DFT results

compound & symmetry & system & theory & remark & result & experiment \\
\hline
TiZrO$_{4}$ & #5 & +1.5% (001) biaxial strain & evGW0@PBEsol & - & computed minimum direct band gap 5.596 eV & unstrained TiZrO4 (alloy, Pbcn): band gap 3.65 eV (diffuse reflectance at room temperature) \\
Cd$_{3}$MgTe$_{4}$ & #121 & - & r²SCAN & - & computed minimum direct band gap 1.627 eV & - \\
RbCsI$_{2}$ & #123 & - & r²SCAN & - & computed minimum direct band gap 4.467 eV & - \\
GaS & R3m & - & DFT-LDA & - & computed minimum direct band gap 1.487 eV & GaS (hexagonal, P63/mmc): smallest direct gap 3.05 eV \\
HgZnSSe & Pmm2 & - & HSE & - & computed minimum direct band gap 1.058 eV & - \\
CdPb$_{4}$STe$_{4}$ & #160 & shear strain of +1.2% between the [11$\bar{2}$0] and [1$\bar{1}$00] directions & HSE & - & computed minimum direct band gap 1.096 eV; strain-induced change in total energy 0.159 meV per atom; shear component of the stress tensor 0.151 GPa & - \\
ZrS$_{3}$ & #11 & - & LC-ωPBE & - & computed minimum direct band gap 6.950 eV & smallest direct gap 2.57 eV (ZrSe3 type, single crystal, E perpendicular to b, optical absorption) \\
scheelite-type BaWO4 & I41/a & -3% biaxial strain in the (001) plane & GGA-PBEsol & - & computed minimum direct band gap 4.829 eV & - \\
Ga2AlP3 & P3m1 & +1% biaxial strain in the (0001) plane & r2SCAN0 & - & computed minimum direct band gap 3.517 eV & - \\
InScS$_{2}$ & #194 & (0001) plane strained biaxially by -4.5%, remaining dimensions unchanged & r²SCAN & doubtful & computed minimum direct band gap 1.718 eV & - \\
Ta$_{2}$O$_{5}$ & #65 & under an applied pressure of 6 GPa & HSE & - & computed minimum direct band gap 4.213 eV & Ta2O5 (Amm2) at ambient pressure: band gap 4.0 eV (powder, diffuse reflectance) \\
Zn2Cd3Se2Te3 & Imm2 & at 2 GPa & B3PW91 & - & computed minimum direct band gap 1.867 eV & - \\
Ga$_{3}$BP$_{3}$Sb & #38 & with the lattice vectors of Al$_{3}$BP$_{3}$Sb & r2SCAN+D3(BJ) & - & computed minimum direct band gap 1.073 eV & - \\
Zn2Hg2SSe3 & P3m1 & - & HSE & - & computed minimum direct band gap 0.790 eV; harmonic mean of the directional hole effective masses 0.251 m₀ & - \\
Cd$_{2}$SnTl$_{2}$Te$_{4}$ & #12 & with the lattice vectors of Tl$_{2}$SnZn$_{2}$Te$_{4}$ & GGA-PBEsol & doubtful: the gap is so narrow that the bands may be crossed or inverted & computed minimum direct band gap 0.820 eV & - \\
GaInK$_{2}$S$_{4}$ & #82 & - & SCAN0 & - & computed minimum direct band gap 4.200 eV & - \\